Calculated properties

formula & space group & system & theory & remark & result & experiment \\
\hline
tetragonal silicon(IV) sulfide & I-42d & +1.5% biaxial strain in the (001) plane & PBE+D3(BJ) & - & elastic strain energy 0.692 meV per atom; avg. in-plane stress (+ = tension) 0.353 GPa & - \\
orthorhombic Ni$_8$PtFe$_3$ & Pmmm & - & SevenNet-l3i5 (machine-learned potential) & - & mean atomic volume 11.5 A^3/atom & - \\
rhombohedral In$_3$AlNSb$_3$ & R3m & +2.4% biaxial strain in the (0001) plane & PET-MAD-S 1.6 (machine-learned potential) & - & mean atomic volume 28.2 A^3/atom & - \\
Sr3VSnO7 & I4mm & - & PBE+U & - & E$_f$ -2.83 eV/atom & - \\
AgCuS & Pnma & - & PBEsol & - & E$_f$ -0.12 eV/atom & - \\
tetragonal SnTi$_2$CaO$_6$ & P4/mmm & - & revPBE & doubtful: it includes the strain energy of another functional's geometry & E$_f$ -2.53 eV/atom & - \\
AuSi2N3 & Cmc21 & -1.2% biaxial strain in the (100) plane & PBEsol & - & mean atomic volume 11.0 A^3/atom & - \\
orthorhombic Sn (elemental tin) & Imma & - & GFN1-xTB (tight binding) & doubtful & mean atomic volume 22.5 A^3/atom & Sn (I41/amd): volume 27.06 Å³/atom (298 K, diffraction) \\
orthorhombic ordered In$_{0.5}$Ga$_{0.5}$Se$_{0.25}$Te$_{0.75}$ & Fmm2 & +2.4% biaxial strain in the (001) plane & PET-OMAD-S (machine-learned potential) & - & mean atomic volume 28.4 A^3/atom & - \\
Al3As2P & P3m1 & - & PET-MAD-S 1.6 (machine-learned potential) & - & E$_f$ -0.65 eV/atom & - \\
cubic TaGe & F-43m & - & PBE & without LO-TO splitting & highest-frequency Γ mode without LO–TO splitting 234 1/cm & - \\
LaH3 & Fm-3m & -0.5% uniaxial strain along [110] & revPBE & - & computed band-gap energy 0.00 eV & unstrained LaH3 (Fm-3m): optical gap 1.87 eV \\
WNbCrN3 & Imm2 & - & LDA & doubtful: it includes the strain energy of another functional's geometry & E$_f$ -0.81 eV/atom & - \\
KNaCl2 & P-3m1 & +0.75% biaxial strain in the (0001) plane & rev-vdW-DF2 & - & computed minimum direct band gap 4.848 eV & - \\
In5GaTe2Se4 & - & sheet, +3% biaxial strain in its plane & revPBE & - & computed band-gap energy 1.09 eV & - \\
MgGa2As2 & Cmmm & - & PBE+D3 & doubtful: the k-mesh, or the interpolation on it, may be too coarse & electronic density of states near the Fermi level (within about 0.2 eV) 0.391 states/eV per atom & - \\